Simulation summary

GGA-PBEsol gives H-phase Ti2AlC (biaxial ε_∥ = +3%, (0001) plane) an electron-phonon resistivity at 300 K of 12.8 uOhm cm. Measurements on unstrained Ti2AlC (P63/mmc) find a resistivity of 39 μΩ cm (300 K).
RPBE predicts that ScGaN2 in P3m1 has a calculated lowest direct bandgap of 2.204 eV.
MACE-MPA-0 (machine-learned potential) gives AlNbCO in P3m1 a mean atomic volume of 12.6 Å3/atom.
RPBE+SOC gives MgHgS2 in P-4m2 (uniaxial strain ∥ [001]: -3%) a calculated VBM–CBM gap of 1.34 eV.
GGA-PBEsol gives cubic boron arsenide in F-43m (under 9 GPa) an arithmetic mean of the Voigt and Reuss shear moduli of 138.5 GPa, an E_Hill of 329.4 GPa, a second-order elastic constant C11 of 319.3 GPa, a second-order elastic constant C12 of 105.5 GPa and a second-order elastic constant C44 of 164.6 GPa. In the lab, BAs (cubic, F-43m) at ambient pressure shows a shear modulus of 128 GPa and a Young's modulus of 388 GPa (single crystal). In the lab, BAs (zinc blende, F-43m) at ambient pressure shows a C11 of 285 GPa (single crystal, surface acoustic waves and picosecond ultrasonics), a C12 of 79.5 GPa (single crystal, from C11 and literature bulk modulus) and a C44 of 149 GPa (single crystal, 300 K, picosecond ultrasonics with literature bulk modulus).
PET-OMAD-S (machine-learned potential) predicts that B2 AgCd (under 1.5 GPa) (remark: without LO-TO splitting) has a top zone-centre optical mode of 144 cm^-1.
GGA-PBEsol gives zircon-type hafnium orthosilicate (under 6 GPa) an arithmetic mean of the Voigt and Reuss shear moduli of 113.3 GPa, an E_Hill of 296.6 GPa, a second-order elastic constant C11 of 484.8 GPa, a second-order elastic constant C12 of 89.47 GPa and a second-order elastic constant C13 of 169.2 GPa. In experiments on HfSiO4 (I41/amd) at ambient pressure, the Young's modulus is 297 GPa (powder, nanoindentation).
GGA-PBEsol predicts that CdZn2O3 in I4/mmm has a mean atomic volume of 11.0 Å3/atom.
DFT-LDA predicts that perovskite potassium trifluorozincate in Pm-3m has a Poisson's ratio (Voigt–Reuss–Hill average) of 0.315, a polycrystalline longitudinal sound velocity of 5.968 km/s, a transverse elastic wave velocity in the polycrystal of 3.105 km/s and a Debye characteristic temperature from elastic data of 444.2 K. In the lab, it shows a Poisson's ratio of 0.289 (perovskite, 295 K, Hill average of measured single-crystal constants, ultrasonic pulse), a longitudinal speed of sound of 5.733 km/s (cubic perovskite, 295 K, isotropic Hill average of measured single-crystal elastic constants, ultrasonic pulse), a transverse speed of sound of 3.121 km/s (cubic perovskite, 295 K, isotropic Hill average of measured single-crystal elastic constants, ultrasonic pulse) and a Debye temperature of 438 K (295 K, from elastic constants, VRH average of room-temperature elastic constants of Rousseau et al.).
GGA-PBEsol predicts that half-Heusler titanium cobalt antimonide in F-43m (biaxial ε_∥ = -1.2%, (001) plane) (remark: without LO-TO splitting) has a top zone-centre optical mode of 275 cm^-1. Experimentally, unstrained TiCoSb (half-Heusler, F-43m) has a highest zone-centre phonon of 264 cm⁻¹ (300 K, Raman spectroscopy).
GGA-PBEsol predicts that 2H-silver aluminum oxide (under 2 GPa) has a mean atomic volume of 10.8 Å3/atom. In the lab, AgAlO2 (P63/mmc) at ambient pressure shows a volume of 11.09 Å³/atom (diffraction).
PET-OMAD-S (machine-learned potential) predicts that NbRu2Al in Fm-3m (under 9 GPa) has a polycrystalline longitudinal sound velocity of 6.861 km/s, a transverse elastic wave velocity in the polycrystal of 3.793 km/s and a Debye characteristic temperature from elastic data of 524.1 K.
PW91 gives Ga2AlAs3 in I-4m2 a calculated VBM–CBM gap of 0.84 eV.
r²SCAN gives face-centered cubic aluminum (under 5 GPa) a DOS within ~0.2 eV of E_F of 0.339 states/eV per atom, a ⟨v_F⟩ of 15.35 10⁵ m/s, a direction-averaged Drude plasma frequency of 12.37 eV and an orientation-averaged ρλ product of 5.393 10⁻¹⁶ Ω m². As measured, Al (Fm-3m) at ambient pressure has a plasma energy of 14.76 eV (Drude fit to measurements, epsilon infinity taken as 1) and a product of resistivity and mean free path of 7.6 10⁻¹⁶ Ω m² (single crystal, by Fuchs' model, residual resistivity against thickness).
PBE+D3(BJ) gives rhombohedral LAO in R-3c ((0001)-plane biaxial strain: +1%, cell clamped out of plane) a calculated lowest direct bandgap of 4.002 eV. Measurements on unstrained LaAlO3 (R-3c) find a band gap of 5.6 eV (single crystal, optical measurement).
GGA-PBEsol gives BeHgS2 in R3m (uniaxial strain ∥ [0001]: +1.2%) a polycrystalline longitudinal sound velocity of 4.287 km/s, a transverse elastic wave velocity in the polycrystal of 2.246 km/s and a Debye characteristic temperature from elastic data of 279.0 K.
GGA-PBEsol predicts that In3GaSb4 in P-43m has a mean atomic volume of 33.1 Å3/atom.
GGA-PBEsol predicts that nickel monoboride in Cmcm has a distance from boron to the furthest atom in its first coordination sphere of 1.787 angstrom.
GGA-PBE gives matlockite-type BaFBr a mean atomic volume of 26.4 Å3/atom. When it is measured, the volume is 25.20 Å³/atom (diffraction).
GGA-PBEsol gives HfSiC2 in P-4m2 (biaxial ε_∥ = -1%, (001) plane) a bulk modulus K of 183 GPa.
EAM (force field) gives tantalum metal in Im-3m (under 3 GPa) a mean atomic volume of 17.7 Å3/atom. In the lab, Ta (Im-3m) at ambient pressure shows a volume of 18.01 Å³/atom (diffraction).
GGA-PBEsol gives zincblende zinc(II) selenide (biaxial ε_∥ = +1%, (111) plane) (remark: without LO-TO splitting) a top zone-centre optical mode of 207 cm^-1. When unstrained ZnSe (zincblende, F-43m) is measured, the highest zone-centre phonon is 207 cm⁻¹ (Raman scattering).
r²SCAN predicts that C54-titanium disilicide has a DOS within ~0.2 eV of E_F of 0.342 states/eV per atom, a direction-averaged Drude plasma frequency of 5.308 eV and an orientation-averaged ρλ product of 12.25 10⁻¹⁶ Ω m². In the lab, it shows a plasma energy of 4.2 eV (Drude fit to optical constants).
GGA-PBEsol predicts that potassium hexafluorostannate(IV) in Fm-3m has a Poisson's ratio (Voigt–Reuss–Hill average) of 0.324, a polycrystalline longitudinal sound velocity of 2.775 km/s, a transverse elastic wave velocity in the polycrystal of 1.416 km/s and a Debye characteristic temperature from elastic data of 184.1 K.